DFT results

| Crystal | Space group | System | Functional | Remark | Result | lab value |
|---|---|---|---|---|---|---|
| Ca2Au2AsSb | P3m1 | - | MACE-MPA-0 (machine-learned potential) | - | bulk modulus B 50 GPa | - |
| 51R-silicon carbide | - | - | r²SCAN | - | a 3.078 Å; lattice parameter c 128.4 Å; density 3.225 g/cm3; average nearest-neighbour interatomic distance 1.884 Å; minimum distance from Si to any other atom 1.883 Å | a = 3.073 Å (51R(1), hexagonal axes), density = 3.218 g/cm³ (51R, 300 K) |
| Mg3Y3RhAgZn | P-6 | - | r²SCAN | doubtful | density of states N(E) averaged over approximately EF ± 0.2 eV 0.742 states/eV per atom | - |
| C6H4F8N2O6 | P-1 | +0.8% biaxial strain in the (100) plane | r2SCAN+D3(BJ) | - | mean atomic volume 10.7 Å^3/atom | unstrained C6H4F8N2O6 (P-1): volume = 11.69 Å³/atom (293 K, diffraction) |
| AlCoCuRu | P4mm | shear strain of +3% between the [001] and [110] directions | GGA-PBEsol | - | average nearest-neighbour interatomic distance 2.440 Å; shortest center-to-vertex distance in the Cu coordination polyhedron 2.409 Å; longest Cu–neighbour distance in the first coordination sphere 3.005 Å | - |
| In2MgO6Si | R-3 | constrained to the MgY2SiO6 lattice | optB88-vdW | - | hole effective mass (harmonic mean over directions) 2.218 m_e | - |
| ordered SrSe0.25Te0.75 | Cmmm | -2.4% [100] uniaxial strain | MVS | - | computed minimum direct band gap 2.373 eV | - |
| Al4CoFeO8 | F-43m | constrained to the CdCoAl4O8 lattice | revTPSS | - | density of states N(E) averaged over approximately EF ± 0.4 eV 0.254 states/eV per atom; spin polarisation of the electronic states near the Fermi level -99.99 %; largest atomic spin magnetic moment 3.518 μ_B | - |
| O6SnSr2Zr | Fm-3m | - | rigid-ion Morse (force field) | - | mean atomic volume 13.9 Å^3/atom | - |
| CdSe2Sn2Te | Fmm2 | constrained to the GeSn2Se2Te lattice | GGA-PBEsol | - | density of states N(E) averaged over approximately EF ± 0.2 eV 0.227 states/eV per atom | - |
| CuO2Tl | P63/mmc | - | r²SCAN | - | density of states N(E) averaged over approximately EF ± 0.2 eV 0.490 states/eV per atom | - |
| ordered LuSe0.8S0.2 | I4/mmm | - | PET-MAD-S 1.6 (machine-learned potential) | - | mean atomic volume 21.6 Å^3/atom | - |
| In6Mg2N | Fm-3m | - | rMS-RPBEl | - | mean atomic volume 23.6 Å^3/atom | - |
| AgAu5In4Sb4 | P-1 | +1% biaxial strain in the (100) plane | vdW-DF | - | density of states N(E) averaged over approximately EF ± 0.4 eV 0.383 states/eV per atom | - |
| Ge2Rb2Se5 | P21/c | - | HSE | - | average distance from the Rb site to its first coordination shell 3.626 Å | - |
| PZO | P21/m | +1.2% [010] uniaxial strain | HSE | - | computed bandgap energy 3.92 eV | - |
| CoInNi2Sb | P3m1 | constrained to the PdNi2InSb lattice | PET-OMat-S (machine-learned potential) | - | G_VRH 37.80 GPa; Hill-averaged Young's modulus 97.98 GPa; C11 138.5 GPa; C12 81.50 GPa; C13 36.24 GPa; C33 140.7 GPa | - |
| Pd5Cu4 | I4/mmm | - | LDA | doubtful: it includes the strain energy of another functional's geometry | ΔHf -0.05 eV/atom | - |
| L12 Pd3Sn | Pm-3m | biaxial ε∥ = +3%, (111) plane | GGA-PBEsol | - | strain energy per atom 23.59 meV per atom; average in-plane stress (tensile positive) 7.392 GPa | - |
| Pt2SiZn | P21/m | - | MACE-MPA-0 (machine-learned potential) | - | frequency of the lowest Γ-point optical mode (negative values denote imaginary frequencies) 52.92 cm^-1 | - |
| Co7Pt | Fmm2 | - | LAK | - | computed bandgap energy 0.00 eV | - |
| CMo2N3Nb2 | P3m1 | - | WC | - | density of states N(E) averaged over approximately EF ± 0.2 eV 0.405 states/eV per atom | - |
| P2ScSm | R-3m | - | GGA-PBEsol | - | mean atomic volume 20.7 Å^3/atom | - |
| Ir2Nb | Cmcm | - | HSE | - | computed bandgap energy 0.00 eV | - |